Computed values

Calculations on SrPbTi2O6 (Pmm2) (+3% shear, axes [001] and [100]) with DFT-r2SCAN yield an average nearest-neighbor distance of 2.004 Å, a distance from oxygen to the closest atom in its first coordination shell of 1.798 Å and a longest O–neighbour distance in the first coordination sphere of 2.017 Å.
With PBE+D3(BJ), we obtain for ordered W0.75Mo0.25S2 (P-6m2) a hole eff. mass (directional harmonic avg.) of 0.663 m0.
With PET-OMAD-S (machine-learned potential), we obtain for Ni2Ge (P63/mmc) (at 15 GPa) a mean atomic volume of 10.7 Å3/atom.
Calculations on PbSnSe2 (R-3m) with LAK (remark: without LO-TO splitting) yield a highest-frequency Γ mode without LO–TO splitting of 138 1/cm.
With PET-MAD-S 1.6 (machine-learned potential), we obtain for TaWMo2P4 (P3m1) (remark: doubtful: it relaxed to a cell whose proportions differ from the given one's by over 8%) a lowest optical phonon frequency at Γ (imaginary shown as negative) of -59.03 1/cm.
Calculations on ordered ZrS1.5Se0.5 (P3m1) (with the lattice vectors of Sn2S3Se) with PBE+D3(BJ) yield an average nearest-neighbor distance of 2.584 Å and a ⟨d_NN⟩ (Zr site, 6-fold coordination) of 2.596 Å.
Calculations on β-MoGe2 (I4/mmm) (-1% biaxial strain in the (001) plane) with DFT (LDA) yield a density of states within about 0.2 eV of the Fermi energy of 0.266 states/eV per atom and an average Fermi velocity of 4.126 10⁵ m/s.
Calculations on GeBiInTe4 (I-4m2) (at 2 GPa) with DFT-PBEsol (remark: doubtful) yield a density of states within about 0.2 eV of the Fermi energy of 0.287 states/eV per atom.
Calculations on HfNb (C2/m) with MACE-MPA-0 (machine-learned potential) yield a bulk modulus of 115 GPa.
With DFT-PBE, we obtain for FePtPdNi (Pmmm) (-3.6% biaxial strain in the (001) plane) a lattice parameter a of 3.541 Å, a unit-cell parameter b of 3.705 Å, a lattice parameter c of 4.022 Å, a density of 13.09 g/cm³, an average nearest-neighbor distance of 2.562 Å and a distance from palladium to the closest atom in its first coordination shell of 2.562 Å.
With DFT-r2SCAN, we obtain for InGaAlAs3 (Cm) (remark: without LO-TO splitting) a highest-frequency Γ mode without LO–TO splitting of 352 1/cm.
Calculations on lanthanum monotelluride (LaTe) (Fm-3m) (with the lattice vectors of LaSe) with DFT-r2SCAN yield a bulk modulus of 123 GPa.
Calculations on Pb2SbNbO6 (Amm2) (+0.8% biaxial strain in the (001) plane) with DFT-PBEsol yield a longest Sb–neighbour distance in the first coordination sphere of 2.112 Å and a perpendicular strain ε_⊥ along the (001) normal of -0.343 %.
Calculations on polarite (BiPd) with DFT-r2SCAN yield a lattice parameter a of 8.817 Å, a unit-cell parameter b of 7.313 Å, a lattice parameter c of 10.68 Å, a density of 12.16 g/cm³, an average nearest-neighbor distance of 2.875 Å and a shortest interatomic distance involving Pd of 2.866 Å. When BiPd (Cmc21) is measured, a = 8.707, b = 7.203, c = 10.662 Å (diffraction, on the paper's own axes). When BiPd (sobolevskite, P63/mmc) is measured, the density is 11.88 g/cm³ (X-ray density).
Calculations on a 2D form of Sn3GeSSe7 (in-plane ε_xx = ε_yy = +1%) with SCAN (remark: doubtful) yield a conduction band minimum below the vacuum level of 5.51 eV.
Calculations on a sheet of SnBiSbTe4 (+3% biaxial strain in its plane) with HSE06@PBE yield a theoretical energy band gap of 0.78 eV.
With GW (G₀W₀@PBE), we obtain for wurtzite aluminum nitride a theoretical lowest direct bandgap of 5.545 eV. When it is measured, the band gap is 6.28 eV.
With GW (G₀W₀@PBE), we obtain for ZnO (P42/mnm) a theoretical lowest direct bandgap of 1.750 eV. In the lab, ZnO (P63mc) shows a band gap of 3.2 eV (bulk).
With DFT-PBE, we obtain for LiCo6P4 (P-6m2) a mean atomic volume of 11.2 Å3/atom.
With HSE06+D3(BJ), we obtain for TiZr3O8 (Pmm2) a theoretical lowest direct bandgap of 4.336 eV.
Calculations on AgY2Ge2 (P4/mbm) (with the lattice vectors of MgY2Ge2) with DFT-PBE yield a theoretical energy band gap of 0.00 eV.
Calculations on VNbO4 (Pmma) with DFT-PBE yield a magnetic moment of 0.27 μB per atom.
With DFT-PBEsol, we obtain for Ba2PbTiO6 (Fm-3m) a bulk modulus of 147 GPa.
Calculations on SnGeSSe (P3m1) with DFT-PBEsol yield a density of 5.277 g/cm³, an average nearest-neighbor distance of 2.648 Å, a lattice parameter a of 3.776 Å and a ⟨d_NN⟩ (Ge site, 3-fold coordination) of 2.532 Å.